Simulation summary

At the r²SCAN level, the (11-23) surface of Co3NiSi4 (space group R3) (non-spin-polarized) shows a surface energy γ of 1.83 J m-2.
According to r²SCAN, Fe2Zn (space group I4/mmm) has an average volume per atom of 12.4 Å3/atom.
At the r²SCAN level, BaSn3 (space group P63/mmc) shows an average volume per atom of 32.3 Å3/atom. In experiments on it, the volume is 30.93 Å³/atom (120 K, diffraction).
At the r²SCAN, of the electrons alone, at long wavelengths level, Li2MgTiO4 (space group Pc) shows a linear birefringence of 0.032 and a real part of the refractive index of 1.758.
At the HSE06 level, CuIn3Se5 (space group P1) shows a computed band gap of 1.19 eV. In the lab, CuIn3Se5 (phase not stated) shows a band gap of 1.21 eV (298 K).
According to r²SCAN+U, TiNbO4 (space group Pnc2) has a ρ of 5.01 g/cm³ and a ΔE vs. competing phases of -10 meV/atom.
According to r²SCAN, GaAl4 (space group P-3m1) has a net spin moment of 0.00 μB/atom.
At the r²SCAN level, Zr3Zn (space group P4/nmm) shows a net spin moment of 0.00 μB/atom.
At the RPBE against the same mixture level, NaSrMg (space group P3m1) (compare: mixture) shows a RPBE energy relative to the mixture of competing phases of 32 meV/atom.
At the r²SCAN level, Pt2AlO6 (space group P42/mnm) (remark: the magnetic order is undecided) shows a net spin moment of 0.08 μB/atom.
According to r²SCAN+rVV10, the (110) surface of CsRbCdSnTe4 (space group P-42c) has a surface energy γ of 0.28 J m-2.
According to HSE06, ZnBeS2 (space group R3m) has an a-axis lattice thermal conductivity at room temperature (BTE, HSE06) of 27.92 W/(m K), a phononic thermal conductivity κph parallel to the crystallographic b axis at room temperature from the BTE at the HSE06 level of 27.92 W/(m K), a c-axis lattice thermal conductivity at room temperature from the Boltzmann transport equation with HSE06 of 22.39 W/(m K), a phonon mean free path at which the normalized cumulative κL reaches 0.5 (BTE with HSE06, T = 300 K) of 140.5 nm, a mean lattice contribution to the thermal conductivity at room temperature with all elements monoisotopic (Boltzmann equation, HSE06) of 28.04 W/(m K) and a Γ_4ph/Γ_total of heat-carrying modes (300 K, BTE, HSE06) of 6.9 %.
According to r²SCAN+rVV10, the (110) surface of HgZnTe2 (space group I-42d) has a VBM depth below vacuum of 5.24 eV.
At the r²SCAN level, cotunnite HfO2 shows a computed min. direct gap of 3.98 eV. Measurements on HfO2 (phase not stated) find a smallest direct gap of 5.9 eV.
At the Ziman's formula (on r²SCAN's electron-phonon coupling, with PBEsol's spin-orbit correction) level, Hf2CN (space group I41/amd) (spin-orbit: if heavy) shows a r2SCAN phonon-limited temperature coefficient of resistivity α at room temperature with any correction for spin-orbit coupling of 0.461 % per K.
According to r²SCAN's bands with HSE06's correction to the gap (with spin-orbit coupling), RuInGa2 (space group P21/c) (temperature: 300, carriers: holes, doping: 19) has a computed electronic band gap Eg with SOC included of 0.67 eV.